Task: estimate the HSE06 result for As₂Cu₂LiPm [P3̄m1, no. 164] (remark: 4f levels left out).
Answer: computed band gap 0.00 eV

Task: estimate the HSE06 result for TiOF2 [Cmcm].
Answer: computed band gap 4.15 eV
Experiment gives TiOF2 (cubic, Pm-3m) a band gap of 2.97 eV (powder, UV-Vis diffuse reflectance).

Task: estimate the r2SCAN result for Be₂Cu₂Zr [I4/mmm, no. 139].
Answer: computed band gap 0.00 eV

Q: What does HSE06 give for selenium disulphide [P3̄m1, no. 164]?
A: The computed band gap is 1.06 eV.